Simulation summary

TiNiSb in F-43m by MACE-MPA-0 (machine-learned potential) -> enthalpy of formation -0.6 eV atom⁻¹
CsTaF6 in Fm-3m by DFT-r2SCAN -> ε(0) 3
HfRhPdSn intermetallic in F-43m, No. 216 by SevenNet-0 (machine-learned potential) -> elastic stiffness c11 128.8 GPa, elastic stiffness c12 162.9 GPa, elastic stiffness c44 30.52 GPa
Rb2AcBiS4 (rubidium actinium bismuth sulfide) in P2/m, No. 10, under an applied pressure of 4 GPa by r2SCAN+rVV10+SOC -> volume per atom 28 A^3/atom
Ca2PdO4 (calcium palladium oxide) in Cmmm, No. 65 by RPA@r2SCAN -> enthalpy of formation -2.1 eV atom⁻¹
CaSc2AlO (calcium scandium aluminum oxide) in P4/mmm, No. 123 by DFT-HSE06 -> enthalpy of formation -1.4 eV atom⁻¹
indium antimonide, -2% [110] uniaxial strain by HISS -> volume per atom 34 A^3/atom; vs measured: unstrained InSb (F-43m): volume 33.85 Å³/atom (diffraction)
D022 Ni3V, +1.6% strain along [001], no Poisson relaxation by MEAM (force field) -> energy difference ΔE with respect to the unstrained lattice 3.238 meV per atom, tension-positive uniaxial stress 5.461 GPa
Rb2Li2ZnCdSe4 in C222 by DFT-PBEsol -> enthalpy of formation -1.1 eV atom⁻¹
cadmium silicon arsenide in P-4m2, No. 115 by PET-OMAD-S (machine-learned potential) -> volume per atom 24 A^3/atom
CdHg2Zn2Se5 (cadmium mercury zinc selenide) in I-4m2, No. 119 by DFT-PBEsol -> enthalpy of formation -0.4 eV atom⁻¹
Ca2Ga3Si (calcium gallium silicide) in Cm, No. 8 by DFT-r2SCAN -> ⟨dNN⟩ (Si site, 10-fold coordination) 2.974 Å
heazlewoodite (nickel subsulfide) by r2SCAN-L -> density of states within about 0.2 eV of the Fermi energy 0.431 states/eV per atom
1T-hafnium diselenide, biaxially strained by -0.75% in the (0001) plane by DFT (LDA) -> volume per atom 23 A^3/atom
Zn2CdSSe2 in Cm, No. 8 by PET-OMAD-S (machine-learned potential) -> volume per atom 23 A^3/atom
CdHgBe5S7 (cadmium mercury beryllium sulfide) in R3m, No. 160 by DFT-PBEsol -> me* 0.40 m_e